Simulation summary

rhombohedral Cs5AgCl4 [R-3m, no. 166] | HSE06 | computed band gap: 2.03 eV
rhombohedral NbReO6 [R3, no. 146] | r2SCAN | computed band gap: 2.17 eV
cubic LiBaF3 [Pm-3m, no. 221] | HSE06 | computed band gap: 8.73 eV [measured: optical gap = 10.08 eV (single crystal, VUV absorption edge)]
rhombohedral LiCa3AsO6 [R-3c, no. 167] | r2SCAN | computed band gap: 4.16 eV
monoclinic BPO4 [Cm, no. 8] | HSE06 | computed band gap: 8.40 eV
rhombohedral TlYSe2 [R-3m, no. 166] | HSE06 | computed band gap: 1.75 eV
orthorhombic Mg2ZnBN3 [Pmmm, no. 47] | HSE06 | computed band gap: 2.27 eV
trigonal AuSb8 [P-3m1, no. 164] | PBEsol | computed band gap: 0.00 eV
TiO(SO4) [P212121] | HSE06 | computed band gap: 4.32 eV
tetragonal LiMnAs [P4/nmm, no. 129] | HSE06 | computed band gap: 1.41 eV
monoclinic AgC2O2 [C2/m, no. 12] | DD-r2SCANH with spin-orbit coupling | computed band gap: 2.85 eV
trigonal Na2BaMg(PO4)2 [P-3m1, no. 164] | HSE06 | computed band gap: 6.83 eV